CaMnZnF6 (space group P312); r2SCAN; volume per atom 13.5 Å³ per atom
Zn$_{3}$HgSe$_{2}$Te$_{2}$ (space group #38), cell parameters taken from Cd$_{3}$HgSe$_{2}$Te$_{2}$; r2SCAN; median of the energy distribution of optical transitions 3.453 eV
chalcopyrite magnesium silicon nitride, biaxially strained by +1.2% in the (001) plane; PBEsol; lowest zone-center optical phonon frequency (negative if imaginary) 278.7 cm^-1; direction-averaged optical dielectric constant 4.505; directionally averaged long-wavelength refractive index 2.122; refractive index difference n$_{e}$ − n$_{o}$ 0.081
ScTiCu$_{4}$Ga$_{2}$ (space group #123); MACE-MPA-0 (machine-learned potential); polycrystalline shear modulus in the Voigt-Reuss-Hill approximation 27.62 GPa; Hill-averaged Young's modulus 76.01 GPa; C$_{11}$ 157.9 GPa; C$_{12}$ 46.35 GPa; C$_{13}$ 93.83 GPa; C$_{33}$ 144.1 GPa
In7As4Sb3 (space group R3); HSE06; volume per atom 31.0 Å³ per atom
Sn$_{3}$GeSi$_{8}$ (space group #8); PBEsol; electronic density of states near the Fermi level (within about 0.4 eV) 0.128 states/eV per atom
ordered Zr$_{0.5}$Ti$_{0.5}$C (space group #164); r2SCAN+SOC; electronic density of states near the Fermi level (within about 0.4 eV) 0.147 states/eV per atom
rock-salt zinc monoxide (space group #225); rev-vdW-DF2; volume per atom 10.0 Å³ per atom [measured: ZnO (P63mc): volume = 11.90 Å³/atom (298 K, diffraction)]
ScHfPb (space group #129); HSE06 (remark: doubtful: it includes the strain energy of another functional's geometry); formation energy per atom -0.40 eV/atom
Pt$_{5}$AlGe (space group #123), cell parameters taken from Pt$_{5}$InGe; LDA; electronic density of states near the Fermi level (within about 0.2 eV) 0.481 states/eV per atom
HgAsP (space group #5), -3.6% strain along the [010] axis, no transverse cell relaxation; PBEsol; average nearest-neighbour interatomic distance 2.447 angstrom; minimum distance from Hg to its nearest neighbors 2.695 angstrom; maximum first-shell bond length around mercury 3.132 angstrom
MoRh$_{6}$Sn (space group #123), biaxially strained by +2% in the (001) plane; TPSS; electronic density of states near the Fermi level (within about 0.2 eV) 0.654 states/eV per atom